Computed values

With DFT-r2SCAN, we obtain for tetragonal Ir2Pt3Al2P (space group P-42m, tetragonal) a net magnetization of 0.0 μ_B/atom.
Calculations on orthorhombic CaGa2Se2S2 (space group Cccm, orthorhombic) with DFT-r2SCAN yield a calculated density of 3.98 g/cm3 and an energy of cohesion of 3.90 eV per atom.
With r2SCAN+rVV10, we obtain for KCuI4 (space group Cm) a formation energy per atom of -0.5 eV per atom.
With r2SCAN, at 300 K with vibrations, we obtain for perovskite KMgF3 (space group Pm-3m) a r2SCAN volume at room temperature including vibrational effects of 12.90 Å³/atom. As measured, KMgF3 (Pm-3m) has a volume of 12.70 Å³/atom (diffraction).
With r2SCAN, of the electrons alone, at long wavelengths, we obtain for YBiWO6 (space group C2) a n of 2.220 and a birefringence of 0.082.
With DFT-r2SCAN, we obtain for cubic LiCa2Pt (space group Fm-3m, cubic) a net magnetization of 0.0 μ_B/atom.
With a learned potential, harmonic, on a structure that the potential relaxed and DFT didn't, we obtain for monoclinic Li2WO4·H2O (space group P21, monoclinic) a lowest zone-center optical phonon frequency (MLIP, imaginary shown as negative) of 61 cm-1, a highest Γ-point phonon frequency without LO-TO splitting (machine-learning potential) of 3770 cm-1, a MLIP-predicted frequency of the softest cell-doubling mode (negative for an unstable mode) of 28 cm-1, a MLIP minimum phonon frequency ω_min (negative if imaginary, otherwise 0) of 0 cm-1, a maximum phonon frequency (machine-learning potential) of 3773 cm-1 and an average vibrational frequency calculated with a machine-learned force field of 662 cm-1.
With DFT-r2SCAN, we obtain for monoclinic RbNaZnTe2 (space group C2/c, monoclinic) a high-frequency dielectric constant of 4.75.